Computed values

## tetragonal TlGaBi₂ (space group #123), +1% isotropic strain within the (001) plane
PET-OMAD-S (machine-learned potential) results
energy relative to the unstrained cell: 0.635 meV/atom
mean in-plane stress, positive in tension: 0.372 GPa

## orthorhombic InB₃N₄ (space group #25)
LDA results
density of states within about 0.2 eV of the Fermi level: 0.117 states/eV per atom

## In4Te2SeS, sheet, -1.5% uniaxial strain along a shortest lattice vector
GGA-PBEsol results
calculated band gap: 0.88 eV

## Na3NbO8 (space group I-42m), +2% biaxial strain in the (001) plane
GGA-PBE results
strain normal to the (001) plane: -2.007 %

## monoclinic ordered Zr₀.₂Ti₀.₈N (space group #12), -3% uniaxial strain parallel to [010]
GGA-PBE results
density of states within about 0.2 eV of the Fermi level: 0.394 states/eV per atom

## monoclinic CsBSe₃ (space group #14)
GGA-PBEsol results
volume: 28.3 Å³ per atom
experimental value: volume 28.56 Å³/atom (diffraction)

## tetragonal Co₃Ni₃Sb₂ (space group #99), +1% uniaxial strain parallel to [100]
GGA-PBEsol results
volume: 12.3 Å³ per atom

## monoclinic VAsO₄F (space group #15)
PBE+U results
net moment: 0.14 μB per atom

## LiInCl4 (space group R-3m), at 2 GPa
GGA-PBEsol results
lattice constant a: 4.852 Å
lattice constant c: 18.58 Å
density: 3.465 g/cm³
mean distance to the nearest neighbour: 2.437 Å
shortest distance from Cl to its first shell of neighbours: 2.362 Å
longest distance from Cl to its first shell of neighbours: 2.512 Å

## hexagonal NaGaS₂ (space group #187)
PBE+D3(BJ) results
volume: 23.9 Å³ per atom

## Cs6OBr4 (space group R-3c)
GGA-PBEsol results
calculated smallest direct gap: 2.006 eV

## antifluorite K₂S
GGA-PBE results
volume: 34.7 Å³ per atom
experimental value: volume 33.65 Å³/atom (diffraction)

## orthorhombic ordered Sn₀.₅Si₀.₅O₂ (space group #65), (001) biaxial strain, ε_∥ = -1.5%, ε_⊥ = 0
rigid-ion Morse (force field) results
remark: without LO-TO splitting
top optical phonon: 985 cm⁻¹

## trigonal Pt₂NiCuAl₅ (space group #156), under uniaxial strain of +1.5% in the [0001] direction, other dimensions fixed
GGA-PBEsol results
density of states within about 0.2 eV of the Fermi level: 0.485 states/eV per atom
uniaxial stress, positive in tension: 2.525 GPa

## Ge2CO2 (space group I-4m2)
PBE0 results
calculated smallest direct gap: 3.546 eV

## trigonal Sc₂InN₃ (space group #164), +1% uniaxial strain parallel to [0001]
r²SCAN results
lattice constant a: 3.226 Å
lattice constant c: 7.899 Å
density: 5.754 g/cm³
mean distance to the nearest neighbour: 2.265 Å
shortest distance from Sc to its first shell of neighbours: 2.248 Å
longest distance from Sc to its first shell of neighbours: 2.276 Å